{"formula": "ordered In0.5Al0.5N", "sg": "Pna21, No. 33", "xc": "PET-MAD-S 1.6+D3(BJ) (machine-learned potential)", "volume [Å³/atom]": 12.6}
{"formula": "KMgSb", "sg": "P4/nmm, No. 129", "xc": "GW (G0W0@PBE)", "computed band gap [eV]": 2.15}
{"formula": "L12 LuAl3", "case": "+2% biaxial strain parallel to (001)", "xc": "PET-OMAD-S (machine-learned potential)", "energy relative to the unstrained cell [meV/atom]": 4.804, "mean in-plane stress, positive in tension [GPa]": 2.372}
{"formula": "alpha-SnO", "case": "+1.2% biaxial strain parallel to (001)", "xc": "PBE+D3(BJ)", "energy relative to the unstrained cell [meV/atom]": 2.169, "mean in-plane stress, positive in tension [GPa]": 1.883}
{"formula": "Au2Cu", "sg": "P-3m1, No. 164", "case": "-0.75% biaxial strain parallel to (0001)", "xc": "PBE+D3(BJ)", "volume [Å³/atom]": 15.4}
{"formula": "cubic double perovskite Ba2ZnWO6", "case": "+2.4% uniaxial deformation along [110]", "xc": "PBEsol", "volume [Å³/atom]": 13.4, "experiment": "unstrained Ba2ZnWO6 (Fm-3m): volume 13.37 Å³/atom (diffraction)"}
{"formula": "Au2O3F", "sg": "R-3m, No. 166", "xc": "PBEsol", "density [g/cm³]": 8.082, "mean distance to the nearest neighbour [Å]": 2.103, "lattice constant a [Å]": 6.720, "lattice constant c [Å]": 14.53, "mean distance from the F site to its 6 nearest neighbours [Å]": 2.688}
{"formula": "Pd", "sg": "Fm-3m, No. 225", "xc": "optB88-vdW", "density of states within about 0.2 eV of the Fermi level [states/eV per atom]": 2.227, "mean Fermi velocity [10⁵ m/s]": 2.683, "shear modulus (Hill average) [GPa]": 40.12, "Young's modulus (Hill average) [GPa]": 111.6, "elastic constant C11 [GPa]": 195.7, "elastic constant C12 [GPa]": 158.0, "experiment": "shear modulus 44 GPa (ultrasonic pulse-echo overlap), Young's modulus 112 GPa (fcc, 298 K), C11 234.1 GPa (0 K, adiabatic), C12 176 GPa (cubic, single crystal, 298 K, adiabatic)"}
{"formula": "Li6HgCl8", "sg": "Fm-3m, No. 225", "xc": "PBE", "bulk modulus [GPa]": 26}
{"formula": "Ga2PSb", "sg": "P3m1", "xc": "RPBE", "computed band gap [eV]": 0.00}
{"formula": "ordered Ga0.75In0.25N", "sg": "Pm-3m, No. 221", "xc": "PET-MAD-S 1.6 (machine-learned potential)", "volume [Å³/atom]": 10.3}
{"formula": "NiZrO3", "sg": "R3c, No. 161", "xc": "r2SCAN", "magnetic moment [μB/atom]": 0.00}
{"formula": "PtIr3GeSi3", "sg": "Pm, No. 6", "xc": "PBEsol", "formation energy [eV/atom]": -0.67}
{"formula": "α-cristobalite SiO2", "sg": "P41212", "xc": "Tersoff (force field)", "volume [Å³/atom]": 15.3, "experiment": "volume 14.27 Å³/atom (diffraction)"}
{"formula": "NiAs-type MnSe", "case": "+0.5% uniaxial deformation along [1-100]", "xc": "PBEsol", "largest spin moment on one atom [μB]": 3.921}
{"formula": "Mg6S5Se", "sg": "P3m1, No. 156", "xc": "PBE", "volume [Å³/atom]": 23.7}
{"formula": "Sc2Te3", "case": "free-standing 2D crystal", "xc": "PET-MAD-S 1.6 (machine-learned potential)", "remark": "without LO-TO splitting", "highest zone-center phonon [cm-1]": 251}
{"formula": "CaIn", "sg": "Pm-3m, No. 221", "xc": "PBE", "volume [Å³/atom]": 29.3}
{"formula": "Sr2ZrTiO6", "sg": "I4/m", "case": "-0.5% uniaxial strain along [001]", "xc": "PBEsol", "lowest optical phonon at the zone centre (negative if imaginary) [cm⁻¹]": -49.71, "mean electronic relative permittivity": 5.366, "long-wavelength refractive index (mean over directions)": 2.317, "birefringence (extraordinary less ordinary index)": 0.024}
{"formula": "Al2PBi", "sg": "R3m, No. 160", "case": "keeping the Al2PSb lattice", "xc": "PBE+D3", "density of states within about 0.2 eV of the Fermi level [states/eV per atom]": 0.059}
{"formula": "ordered InAl0.5Ga0.5O3", "sg": "R3, No. 146", "xc": "PBE", "remark": "doubtful", "hole mass (harmonic mean over directions) [m_e]": 1.889}
{"formula": "Sb4SeTe5", "sg": "Cm", "xc": "PBE+D3(BJ)", "formation energy [eV/atom]": -0.10}
{"formula": "2H-WSe2", "sg": "P63/mmc, No. 194", "case": "-1.6% uniaxial deformation along [1-100]", "xc": "B3PW91", "computed smallest direct gap [eV]": 2.700, "experiment": "unstrained WSe2 (P63/mmc): smallest direct gap 1.62 eV (spectroscopic ellipsometry)"}
{"formula": "Sr2InPO6", "sg": "Fm-3m, No. 225", "xc": "PBE0", "computed band gap [eV]": 3.99}
{"formula": "Mn2Co3Ni3", "sg": "Pmm2, No. 25", "xc": "PBE", "remark": "doubtful: it includes the strain energy of another functional's geometry", "formation energy [eV/atom]": 0.04}
{"formula": "MnCo7", "sg": "P4/mmm", "case": "+4.5% uniaxial strain along [100]", "xc": "PET-OMat-S (machine-learned potential)", "energy relative to the unstrained cell [meV/atom]": 8.600, "uniaxial stress, positive in tension [GPa]": 5.567}
{"formula": "LiMnO2", "sg": "P2/c, No. 13", "xc": "PBE", "hole mass (harmonic mean over directions) [m_e]": 0.857, "largest spin moment on one atom [μB]": 3.444, "experiment": "LiMnO2 (Pmmn): ordered moment 3.69 μB (for Mn, 11 K, neutron powder diffraction)"}
{"formula": "AuAg2Sn", "sg": "Ama2, No. 40", "xc": "TPSS", "remark": "doubtful: it includes the strain energy of another functional's geometry", "formation energy [eV/atom]": -0.07}
{"formula": "SnPt2Te6", "sg": "P-3m1, No. 164", "xc": "PBE+D3(BJ)", "lattice constant a [Å]": 4.087, "lattice constant c [Å]": 16.17, "density [g/cm³]": 9.045, "mean distance to the nearest neighbour [Å]": 2.805, "shortest distance from Te to its first shell of neighbours [Å]": 2.704, "longest distance from Te to its first shell of neighbours [Å]": 3.344}
{"formula": "ordered Ga0.125Al0.875P", "sg": "Pm, No. 6", "case": "-1% uniaxial deformation along [010]", "xc": "LDA", "hole mass (harmonic mean over directions) [m_e]": 0.406}
{"formula": "Ba2TiSnO6", "sg": "Fm-3m, No. 225", "xc": "optB88-vdW", "computed band gap [eV]": 2.38}
{"formula": "Fe2Si3", "sg": "P-4c2, No. 116", "case": "+0.75% biaxial strain parallel to (001)", "xc": "PET-OMAD-S (machine-learned potential)", "energy relative to the unstrained cell [meV/atom]": 1.647, "mean in-plane stress, positive in tension [GPa]": 2.985}